Computed values

C30H36Br2N2O4 (space group P-1)
functional: rVV10
remark: doubtful: the cell isn't fully relaxed
volume: 9.2 Å3/atom
experiment: volume 9.52 Å³/atom (153 K, diffraction)

Mo3Rh4Ni (space group Cmm2)
functional: PET-OMat-S (machine-learned potential)
formation enthalpy: -0.06 eV per atom